Simulation summary

| Compound | Space group | Case | Method | Result | observed |
|---|---|---|---|---|---|
| TiGe2 | Cmcm | - | PBE | mean atomic volume 16.4 Å3/atom | TiGe2 (Fddd): volume 15.97 Å³/atom (diffraction) |
| rhombohedral MoFe3Zn2O8 | R-3m | transition: Curie | r2SCAN+U fit to orders, Monte Carlo | TC from Jij fitted to energies of spin configurations 137 K | - |
| cubic TiRaS3 | Pm-3m | - | r2SCAN+rVV10 | crystallographic density Dx 5.42 g/cm3; decomposition energy (negative if stable) 61 meV atom⁻¹; cohesive energy 5.07 eV atom⁻¹ | - |
| Ba2BiCoO6 | I4/mmm | - | PBE+U | total magnetic moment per atom 0.00 μ_B/atom | - |
| trigonal RuCoBa2O6 | P-3m1 | - | r2SCAN+U | crystallographic density Dx 6.30 g/cm3; decomposition energy (negative if stable) 27 meV atom⁻¹ | - |
| monoclinic AlMgSiN3 | Cc | - | r²SCAN | E_f -1.46 eV atom⁻¹ | - |
| orthorhombic Mn3Cs2Se4 | Ibam | - | PBE | mean atomic volume 29.4 Å3/atom | - |
| tetragonal Mn2Li3P2F | I4mm | - | r²SCAN | total magnetic moment per atom 0.00 μ_B/atom | - |